First-principles data

The neutral Se vacancy (V_Se) (site 1 of 2) in Pt2NaSe3 (space group P63mc) (24-atom cell) was studied in PBE0, where its calculated width of the largest electronic gap close to EF equals 0.875 eV and its calculated E_LUMO − E_HOMO equals 0.875 eV.
P on the O site (P_O) (site 7 of 8) in SnSiO4 (space group P21) (1 in 16) was studied in HSE06@PBE, where its calculated width of the largest electronic gap close to EF equals 2.523 eV, its calculated E_LUMO − E_HOMO equals 2.523 eV, its net μ_spin per cell equals 1 μ_B and its highest spin moment of any atom equals 0.315 μ_B.
Within PBE0@PBE, the neutral F vacancy (V_F) in rutile MgF2 (space group P42/mnm) (24-atom cell) is found to have a calculated width of the largest electronic gap close to EF of 6.165 eV, a calculated E_LUMO − E_HOMO of 2.144 eV, a net μ_spin per cell of 1 μ_B and a highest spin moment of any atom of 0.037 μ_B. Measurements on undoped MgF2 (P42/mnm) find a band gap of 12.2 eV.
Sn2TiZrS8 (space group P3m1) was studied in HSEsol, where its calculated width of the largest electronic gap close to EF equals 1.078 eV and its calculated E_LUMO − E_HOMO equals 1.078 eV.
Rb5CuSe3 (space group P31m) was studied in HSE06, where its calculated width of the largest electronic gap close to EF equals 1.415 eV and its calculated E_LUMO − E_HOMO equals 1.415 eV.
Within LAK, Cd4TeSe3 (space group P-43m) is found to have a calculated width of the largest electronic gap close to EF of 1.329 eV and a calculated E_LUMO − E_HOMO of 1.329 eV.
Within r2SCAN0, LiCrO2 (space group C2/m) is found to have a calculated width of the largest electronic gap close to EF of 6.388 eV, a calculated E_LUMO − E_HOMO of 6.388 eV and a highest spin moment of any atom of 2.481 μ_B. In the lab, LiCrO2 (R-3m) shows an ordered moment of 2.68 μB (for Cr, neutron diffraction).
Within r2SCAN, Zn2SSe (space group P3m1) is found to have a calculated width of the largest electronic gap close to EF of 2.025 eV and a calculated E_LUMO − E_HOMO of 2.025 eV.
P on the Te site (P_Te) (next to 1 Mg and 3 Zn) in Zn2MgTe3 (space group P3m1) (16.7% P) was studied in r2SCAN, where its calculated width of the largest electronic gap close to EF equals 1.508 eV and its calculated E_LUMO − E_HOMO equals 0.000 eV.
Zn3Hg3Cd2S8 (space group P3m1) was studied in PBE, where its calculated width of the largest electronic gap close to EF equals 0.298 eV and its calculated E_LUMO − E_HOMO equals 0.298 eV.
Neutral Al on the Ga site (Al_Ga) in GaAl3N4 (space group Pm-3m) (32-atom cell) was studied in HSE06@PBE, where its calculated width of the largest electronic gap close to EF equals 3.671 eV and its calculated E_LUMO − E_HOMO equals 3.671 eV. When Al0.75Ga0.25N (alloy, wurtzite, P63mc) is measured, the band gap is 5.25 eV (film, 300 K, deep-UV photoluminescence).
Within WC, MgCd2ZnS4 (space group Pm) is found to have a calculated width of the largest electronic gap close to EF of 1.562 eV and a calculated E_LUMO − E_HOMO of 1.562 eV.
Within HSE06, Zn on the Al site (Zn_Al) in NbAlO4 (space group Pnc2) (1 in 4) is found to have a calculated width of the largest electronic gap close to EF of 3.269 eV, a calculated E_LUMO − E_HOMO of 1.146 eV, a net μ_spin per cell of 1 μ_B and a highest spin moment of any atom of 0.416 μ_B.
Within HSE06, SnAl2Ga2O8 (space group C2/m) is found to have a calculated width of the largest electronic gap close to EF of 4.842 eV and a calculated E_LUMO − E_HOMO of 4.842 eV.
Cl substituting for S (site 3 of 5) in WMo3S5Se3 (space group Pm) (1 in 10) was studied in r2SCAN+rVV10, where its calculated width of the largest electronic gap close to EF equals 0.576 eV and its calculated E_LUMO − E_HOMO equals 0.000 eV.
A two-dimensional structure of Sn2SeS3 was studied in PBE, where its calculated width of the largest electronic gap close to EF equals 1.229 eV and its calculated E_LUMO − E_HOMO equals 1.229 eV.